[MACE-MPA-0 (machine-learned potential)] Co3 Ni3 Pd1 [No. 107]: bulk modulus = 203 GPa
[PBEsol] Ca4 In2 Pd3 Pt1 [No. 1]: bulk modulus = 68 GPa
[PET-OMat-S (machine-learned potential)] Co2 Cu3 Pt2 [No. 160]: bulk modulus = 182 GPa
[SevenNet-l3i5 (machine-learned potential)] Bi1 La4 Sb3 Y4 [No. 107]: bulk modulus = 58 GPa
[Stillinger-Weber (force field)] S5 Se1 Zn6 [No. 21]: bulk modulus = 78 GPa
[PBEsol] SrSm2Al2O7 [I4/mmm]: bulk modulus = 176 GPa; vs experiment: bulk modulus = 159.8 GPa (polycrystal, sound velocity)
[PBEsol] Cl6 Cs1 Mg1 Tl1 [No. 149]: bulk modulus = 16 GPa
[PET-MAD-S 1.6 (machine-learned potential)] Ba2SrIn [P4/mmm]: bulk modulus = 13 GPa
[MACE-MPA-0 (machine-learned potential)] Cu7 Pd3 [No. 12]: bulk modulus = 142 GPa
[PBEsol] I1 Li2 O6 Y1 [No. 148]: bulk modulus = 111 GPa
[PBEsol] Al5 As3 P2 [No. 5]: bulk modulus = 78 GPa
[MACE-MPA-0 (machine-learned potential)] Co1 Fe1 P2 Pd2 [No. 115]: bulk modulus = 170 GPa